Computed values

Pb2Sn4STe5 [#156], under uniaxial strain of +3% in the [11-20] direction, other dimensions fixed / DFT-HSE06 (remark: doubtful: the cells may differ in a second way, such as a distortion that only some of them made, so their differences needn't come from the stated change) / calculated band gap: 0.62 eV
VSeSN3Cl2 [#2] / vdW-DF / calculated band gap: 0.76 eV
L10 PtFe [#123] / DFT-r2SCAN / volume per atom: 13.9 Å3/atom; vs lab value: volume = 13.70 Å³/atom (diffraction)
Zn5CaAs4 [#164] / BLYP / electronic DOS in a window of about ±0.2 eV centered on the Fermi energy: 0.168 states/eV per atom
Y5SeP4 [#166] / DFT-r2SCAN / calculated band gap: 0.00 eV
SnGaYSi [#123], +1% isotropic strain within the (110) plane / DFT-PBEsol / volume per atom: 20.7 Å3/atom
SnPdCu2 [#160], P = 2.5 GPa / EV93 / electronic DOS in a window of about ±0.2 eV centered on the Fermi energy: 0.315 states/eV per atom
NbWSeTe3 [#156], applied [1-100]–[11-20] shear of +2.25% / TM / electronic DOS in a window of about ±0.4 eV centered on the Fermi energy: 0.495 states/eV per atom
Zn2Mg4Se5Te [#156] / BEEF-vdW / enthalpy of formation: -1.01 eV per atom
LuMn2Sn2 [I4/mmm] / DFT-PBEsol (remark: not the ground state) / volume per atom: 19.3 Å3/atom
AgMg2EuSi [#107] / PBEsol+SOC / electronic DOS in a window of about ±0.2 eV centered on the Fermi energy: 1.377 states/eV per atom / maximum atom-resolved spin moment: 6.465 Bohr magnetons / largest single-atom μ_orb (magnitude): 0.528 Bohr magnetons
CSi7 [#121] / DFT-PBEsol / calculated lowest direct bandgap: 0.256 eV